Calculated properties

- rhombohedral GaS (space group R-3m): DFT-HSE06 theoretical bandgap energy 2.33 eV [experiment: GaS (3-layer polytype, R-3m): band gap = 2.55 eV (film, room-temperature photoluminescence)]